Calculated properties

[PBE+D3(BJ)] Tl2O, nanosheet, two layers, parallel, Tl over Tl: CBM depth below vacuum = 4.0 eV
[DFT-PBE] In2AlBN4 (P3m1), 2 + 2 superlattice: crystallographic density Dx = 5.562 g/cm³, ⟨dNN⟩ = 1.841 Å, a-axis length = 3.228 Å, length of lattice vector c = 21.41 Å, mean nearest-neighbour (NN) distance of aluminum for a coordination number of 4 = 1.936 Å, mean nearest-neighbour (NN) distance of boron for a coordination number of 4 = 1.820 Å
[HSE06@PBE] GaSe, nanosheet, two layers, parallel, Se over Ga: CBM depth below vacuum = 3.6 eV
[DFT (LDA)] FeI2, nanosheet, two layers, parallel, I over I: density of states within about 0.2 eV of the Fermi energy = 1.293 states/eV per atom, spin polarization P close to the Fermi level = -95.05 %, largest local magnetic moment (spin contribution) = 3.377 Bohr magnetons
[SevenNet-l3i5 (machine-learned potential)] TiCrCoNiSb2 (R3m), 1 + 1 superlattice: compression modulus = 119 GPa
[DFT-PBEsol] ordered HgTe0.5Se0.5 (P3m1): crystallographic density Dx = 7.930 g/cm³, ⟨dNN⟩ = 2.704 Å, a-axis length = 4.477 Å, length of lattice vector c = 7.333 Å, mean nearest-neighbour (NN) distance of tellurium for a coordination number of 4 = 2.795 Å
[DFT-PBEsol] LaYO3 (P3m1), 1 + 1 superlattice (remark: doubtful): harmonic mean of the directional hole effective masses = 1.133 m_e
[PBE0@PBE] Mg2ZnCdHg2Te6 (Pmm2), 1 + 1 superlattice: calculated electronic band gap = 2.1 eV
[SevenNet-l3i5 (machine-learned potential)] NaAlS2 (P3m1): Voigt–Reuss–Hill shear modulus = 11.28 GPa, Young's modulus (Voigt–Reuss–Hill average) = 30.29 GPa, elastic tensor component C11 = 53.71 GPa, elastic tensor component C12 = 29.51 GPa, elastic tensor component C13 = 17.18 GPa, elastic tensor component C33 = 54.77 GPa
[DFT-PBEsol] cubic AlP: atomic volume = 20 Å^3/atom
[AM05] rock-salt SrS (Fm-3m): electron effective mass = 0.41 m_e
[DFT-PBEsol] Hf2ZrCN2 (P3m1): atomic volume = 12 Å^3/atom
[DFT-PBEsol] WS2, sheet, two layers, turned 180°, S over a hollow: CBM depth below vacuum = 3.9 eV
[DFT-PBEsol] TaNbC2 (Pmm2): atomic volume = 11 Å^3/atom
[PET-OMAD-S (machine-learned potential)] InGaPAs (P-4m2), 2 + 2 superlattice: elastic tensor component C44 = 42.02 GPa, Poisson's ratio (Voigt–Reuss–Hill average) = 0.282, Vickers hardness (empirical model) = 4.926 GPa, speed of sound (longitudinal, polycrystalline) = 4.628 km s⁻¹, transverse wave speed cT in a polycrystalline solid = 2.548 km s⁻¹, θD^el = 293.1 K
[rev-vdW-DF2] GeSb2Te4, sheet, two layers, parallel, Te over Te (remark: doubtful): vacuum work function = 4.4 eV
[rVV10] WSeTe, nanosheet, two layers, turned 180°, Se over a hollow: calculated electronic band gap = 0.8 eV
[DFT-r2SCAN] FeNiB2 (Pmn21): density of states within about 0.4 eV of the Fermi energy = 0.429 states/eV per atom
[PET-OMAD-S (machine-learned potential)] MoTe2, sheet (remark: doubtful: it includes the strain energy of another functional's geometry): formation energy from the elements = -0.2 eV/atom
[DFT-PBEsol] MoSe2, nanosheet, two layers, turned 180°, Se over a hollow: calculated electronic band gap = 1.2 eV
[LAK] diamond cubic Si (Fd-3m): atomic volume = 20 Å^3/atom; vs experimental value: volume 20.02 Å³/atom (diffraction)
[rev-vdW-DF2] NbSTe (R3m): formation energy from the elements = -0.8 eV/atom
[PET-OMat-S (machine-learned potential)] CeCuZnP2 (P3m1): formation energy from the elements = -0.8 eV/atom
[DFT-r2SCAN] Pt2NiPdGe4 (Pm), 1 + 1 superlattice: density of states within about 0.4 eV of the Fermi energy = 0.287 states/eV per atom